| formula | symmetry | case | observed | theory | net magnetization [μ_B/atom] |
|---|---|---|---|---|---|
| Eu-Au-Bi compound EuAuBi | #194 | at the lattice parameters of EuCuBi | - | PBEsol+SOC | 2.32 |
| Cu8Co | I4/mmm | - | - | DFT-PBEsol | 0.13 |
| TiOsFeAl | F-43m | +1.2% biaxial strain in the (001) plane | - | HSE12s | 0.75 |
| lanthanum manganese oxide La₂Mn₂O₅ | #55 | shear strain of +4.5% between the [001] and [010] directions | - | DFT-HSE06 | 0.89 |
| hexagonal Gd2O3 | P-3m1 | +3.6% shear strain between [11-20] and [1-100] | - | PBEsol+SOC | 2.78 |
| Mn-Pt-Zn compound MnPtZn₂ | #139 | at 3 GPa | - | r2SCAN+rVV10 | 0.95 |
| Pd-Pt-Fe compound PdPtFe₆ | #187 | - | - | HSEsol | 2.45 |
| V-Cd compound VCd₃ | #221 | at the lattice parameters of NbCd₃ | - | MS0 | 0.48 |
| rock salt neptunium monosulfide | - | +2.4% biaxial strain in (001), no Poisson relaxation | - | DFT-PBEsol | 1.96 |
| L10 CoPt | - | -0.75% (001) biaxial strain | unstrained CoPt (P4/mmm): net moment = 1.2 μB/atom | DFT-HSE06 | 1.26 |
| beryllium manganese telluride BeMn₃Te₄ | #115 | at the lattice parameters of BeZn₃Te₄ | - | EV93 | 1.86 |
| iron cobalt silicide FeCoSi | #194 | - | - | EV93 | 0.80 |
| Co3B2 | Imma | - | - | DFT-r2SCAN | 0.30 |
| Fe-Pd-Ni compound FePdNi | #38 | - | - | DFT-r2SCAN | 1.37 |
| UCo5Si3 | P4/mmm | +0.75% biaxial strain in the (001) plane | - | AM05 | 0.60 |
| manganese copper sulfide MnCu₄S₅ | #82 | - | - | DFT-HSE06 | 0.10 |
| GdSCl | P4/nmm | - | - | DFT (LDA) | 2.33 |
| lanthanum vanadite (LaVO₃) | #12 | - | - | DFT-HSE06 | 0.00 |
| chromium cobalt telluride CrCo₂Te₄ | #12 | at the lattice parameters of CrRh₂Te₄ | - | DFT-HSE06 | 0.64 |
| Fe6GaTl | P4/mmm | - | - | LDA (VWN) | 1.76 |
| W2VSe4Te2 | P3m1 | - | - | DFT-PBEsol | 0.11 |
| C4H12Br4CuN2 | C2/c | at 3 GPa | - | PBEsol+D3(BJ) | 0.04 |
| Fe7Co3PdNi3 | P4mm | - | - | DFT-PBEsol | 1.82 |
| Co-Ag-Cu compound Co₃AgCu₄ | #25 | - | - | DFT-r2SCAN | 0.68 |